When Tb (P63/mmc) is measured, a = 3.6, c = 5.69 Å (hcp, 298 K).
Q: What does BLYP give for hcp terbium (P6_3/mmc)?
A: The a-axis lattice constant is 3.670 Å and the lattice parameter c is 5.739 Å.

Q: What does vdW-DF-cx give for Tl3CuNb2Se12 (P2_1/c)?
A: The a-axis lattice constant is 9.513 Å, the lattice parameter b is 13.139 Å, the lattice parameter c is 16.768 Å and the interaxial angle β is 117.89 deg.

Experiment gives BiTeI (P3m1) a = 4.31, c = 6.83 Å (CdI2 type (C6)).
Task: estimate the MS2 result for BiTeI (bismuth telluroiodide) (P3m1).
Answer: a-axis lattice constant 4.349 Å and lattice parameter c 7.242 Å

Task: estimate the GGA-PBE result for Mg4Nb2O9 (P-3c1).
Answer: theoretical energy band gap 3.7 eV

When CuSCN (phase not stated) is measured, the band gap is 3.5 eV.
Task: estimate the an optimally tuned hybrid with spin-orbit coupling result for CuSCN (copper(I) thiocyanate) (Pbca) (on the r2SCAN structure).
Answer: theoretical energy band gap 4.3 eV

Experimentally, EuAuSb (P63/mmc) has a volume of 26.70 Å³/atom (diffraction).
Task: estimate the HSE result for EuAuSb (P6_3/mmc).
Answer: V/N 28 Å3/atom

When Ge (Fd-3m) is measured, the highest zone-centre phonon is 301 cm⁻¹ (diamond type, Raman scattering).
Q: What does GGA-PBEsol give for Ge (germanium) (remark: without LO-TO splitting)?
A: The ω_max(Γ) is 285 cm^-1.

Experimentally, SiAs2 (Pbam) has a formation enthalpy of -11.1 kJ/mol (298 K, direct synthesis drop calorimetry).
Task: estimate the BLYP result for pyrite-type silicon diarsenide.
Answer: E_form 0.2 eV per atom

As measured, Sn4As3 (R-3m) has a = 4.09, c = 36.06 Å (laitakarite type).
Q: What does HSE give for Sn4As3 (R-3m)?
A: The a-axis lattice constant is 4.092 Å and the lattice parameter c is 37.061 Å.

As measured, TaRh3 (Pm-3m) has a volume of 14.38 Å³/atom (diffraction).
Q: What does r2SCAN+D3 give for L12 TaRh3 (Pm-3m)?
A: The V/N is 14 Å3/atom.

Experiment gives BiPS4 (Ibca) a = 10.601, b = 11.112, c = 19.661 Å (diffraction, on the paper's own axes).
Q: What does MS2 give for BiPS4 (Ibca)?
A: The a-axis lattice constant is 11.152 Å, the lattice parameter b is 10.711 Å and the lattice parameter c is 19.669 Å.

Task: estimate the optB86b-vdW result for ZnAs (Pbca).
Answer: E_form -0.1 eV per atom